Computed values

crystal & space group & system & functional & remark & result & experiment \\
\hline
dipalladium silicide (Pd2Si) & Fm-3m, cubic & - & PET-OMAD-S (machine-learned potential) & - & formation energy -0.7 eV per atom & Pd2Si (P-62m): formation enthalpy = -240 kJ/mol (298 K) \\
ruthenia (RuO2) & P42/mnm, tetragonal & +0.75% axial strain in the [110] direction & SevenNet-0 (machine-learned potential) & - & volume 11 Å³ per atom & unstrained RuO2 (P42/mnm): volume = 10.45 Å³/atom (diffraction) \\
Pt7Li & Fm-3m, cubic & - & DFT (PBEsol) & - & calculated band gap 0.0 eV & - \\
ordered Sr0.75Ca0.25S & Pm-3m, cubic & - & DFT (PBEsol) & - & bulk modulus 55 GPa & - \\
ordered In0.5Al0.5P & P3m1, trigonal & - & DFT (PBEsol) & - & shear modulus (Hill average) 37.00 GPa; Young's modulus (Hill average) 95.44 GPa; elastic constant C11 128.5 GPa; elastic constant C12 54.01 GPa; elastic constant C13 40.72 GPa & - \\
AlCu & P4/nmm, tetragonal & - & DFT-LDA & - & density of states within about 0.2 eV of the Fermi level 0.219 states/eV per atom; mean Fermi velocity 9.786 10⁵ m/s & - \\
HfTaC2 & P4/mmm & 1 + 1 superlattice & DFT (r2SCAN) & - & elastic Debye temperature 579.0 K & - \\
PtAl4 & I4/mmm, tetragonal & - & PET-OMAD-S (machine-learned potential) & - & formation energy -0.4 eV per atom & - \\
zinc-blende beryllium monoxide & - & - & PET-OMAD-S (machine-learned potential) & - & energy relative to the wurtzite structure 7.39 meV/atom & - \\
Nb2AlC MAX phase & P63/mmc & at 6 GPa & DFT (r2SCAN) & - & volume 14 Å³ per atom & - \\
Au2AgIn & P3m1, trigonal & - & DFT (PBEsol) & - & resistivity times mean free path, ρλ (in the basal plane) 12.77 10⁻¹⁶ Ω m²; resistivity times mean free path, ρλ (along c) 13.27 10⁻¹⁶ Ω m²; Poisson's ratio (Hill average) 0.418; longitudinal speed of sound in a polycrystal 3.153 km/s; transverse speed of sound in a polycrystal 1.180 km/s; elastic Debye temperature 151.6 K & - \\
TiAlN2 & P4/nmm & on the lattice of ScAlN2 & DFT (r2SCAN) & - & density of states within about 0.2 eV of the Fermi level 0.245 states/eV per atom & - \\
2H-carborundum & P63mc, hexagonal & at 5 GPa & SCAN & - & volume 10 Å³ per atom & SiC (P63mc) at ambient pressure: volume = 10.34 Å³/atom (diffraction) \\
L12 ScPt3 & Pm-3m, cubic & - & DFT (PBE) & - & density of states within about 0.2 eV of the Fermi level 0.697 states/eV per atom; mean Fermi velocity 3.804 10⁵ m/s & - \\
antiperovskite Sc3AlC & - & - & DFT (PBEsol) & - & volume 18 Å³ per atom & - \\
V3Sb & Pm-3n, cubic & at the lattice parameters of Nb3Sb & MS2 & doubtful & density of states within about 0.2 eV of the Fermi level 0.549 states/eV per atom & - \\
ZrGeSb & P4/nmm, tetragonal & - & DFT (r2SCAN) & - & resistivity times mean free path, ρλ (along c) 62.26 10⁻¹⁶ Ω m² & - \\
Ta3TiC4 & Pm-3m, cubic & - & DFT (PBE) & - & density of states within about 0.4 eV of the Fermi level 0.311 states/eV per atom; energy of mixing from TaC and TiC in the Fm-3m structure -47.19 meV/atom & - \\
SnSi2 & P3m1, trigonal & - & PET-OMAD-S (machine-learned potential) & - & bulk modulus 65 GPa & - \\
B2 YTl & - & - & DFT (r2SCAN) & - & density of states within about 0.2 eV of the Fermi level 0.649 states/eV per atom; mean Fermi velocity 4.317 10⁵ m/s & - \\
RhSe2 & P42/mnm & - & DFT (PBEsol) & without LO-TO splitting & highest zone-center phonon frequency 260 cm⁻¹ & - \\
CuAu-ordered Ga0.5Al0.5N & - & biaxially strained by +2.4% in the (001) plane & DFT (PBEsol) & - & elastic constant C33 228.5 GPa; elastic constant C44 161.2 GPa; energy relative to the unstrained cell 9.627 meV/atom; mean in-plane stress, positive in tension 5.772 GPa; Poisson's ratio (Hill average) 0.247; longitudinal speed of sound in a polycrystal 8.343 km/s & - \\
W2NbCN2 & P3m1, trigonal & - & DFT (PBEsol) & - & density of states within about 0.2 eV of the Fermi level 0.319 states/eV per atom; shear modulus (Hill average) 221.7 GPa; Young's modulus (Hill average) 555.5 GPa; elastic constant C11 666.3 GPa; elastic constant C12 194.9 GPa; elastic constant C13 222.2 GPa & - \\
BeCdSSe & P3m1, trigonal & - & PBEsol on HSE06 bands + SOC & - & hole mobility at 300 K (in the basal plane) 80.08 cm²/(V s); hole mobility at 300 K (along c) 29.59 cm²/(V s); hole mobility at 300 K (in the strained plane, on average) 80.08 cm²/(V s); hole mobility at 300 K (normal to the strained plane) 29.59 cm²/(V s) & - \\